Simulation summary

## In2GaAl4PAs6 (Cm)
PBE results
formation energy per atom: -0.40 eV/atom

## monoclinic Co5AgPd (P21/m, monoclinic)
r²SCAN+rVV10 results
total magnetic moment per atom: 1.38 μB/atom

## Ti2Mo3, (100)-cut slab, ~13 Å thick ({211} of the parent cubic lattice)
PBE results
calculated band gap: 0.00 eV

## orthorhombic TaIrSi (Pnma, orthorhombic)
PBEsol results
volume: 14.6 Å^3/atom
lab value: volume = 14.64 Å³/atom (diffraction)

## minrecordite CaZnC2O6
LDA results
remark: doubtful: it includes the strain energy of another functional's geometry
ΔH_mix relative to CaCO3 (R-3c) and ZnCO3 (R-3c): 0.517 meV atom⁻¹

## ordered GeS0.5Se0.5, free-standing 2D crystal
HSE06@PBE results
ionization potential (IP): 4.64 eV

## orthorhombic Nb3WSi8 (Immm, orthorhombic), V(Si)^{0} (site 3 of 3), 36 atoms/cell
LDA results
electronic DOS in a window of about ±0.4 eV centered on the Fermi energy: 0.386 states/eV per atom

## (11-20)-oriented trigonal CrFeTe2 surface (P-3m1, trigonal), 4.0 Å thick
LDA results
work function Φ: 4.37 eV

## α-Sr2VO4 (I4/mmm), (001) surface, 18.8 Å film
r²SCAN results
remark: doubtful: it includes the strain energy of another functional's geometry
γ_surf: 0.72 J m-2

## triclinic PdPtTe4O10 (P-1, triclinic), free-standing 2D crystal, 2-layer slab
HSE06 results
calculated minimum vertical band gap: 1.983 eV

## tetragonal NaMgAs (P4/nmm, tetragonal), As(i)^{0}, 48 atoms/cell
AM05 results
net spin magnetic moment per cell: 0.986 μ_B
largest on-site spin moment: 0.143 μ_B

## triclinic ordered Hf0.5Ti0.5Ta2NbC4 (P-1, triclinic)
PBEsol results
volume: 11.0 Å^3/atom

## (010)-oriented monoclinic ZnSiS3 surface (Cc, monoclinic), 22.2 Å thick
HSE06@PBE results
calculated band gap: 2.75 eV

## (110)-oriented GaP surface, 5.8 Å thick
PBEsol results
electron affinity (EA): 5.09 eV
lab value: electron affinity = 3.45 eV (single crystal, (110) face, cleaved surface, approximate preliminary value, photoemission)

## B20 PtAl, V(Pt)^{0}, 32 atoms/cell
SCAN results
remark: doubtful
electronic DOS in a window of about ±0.4 eV centered on the Fermi energy: 0.185 states/eV per atom

## L12 PtAu3
PBE results
remark: doubtful
electronic DOS in a window of about ±0.4 eV centered on the Fermi energy: 0.460 states/eV per atom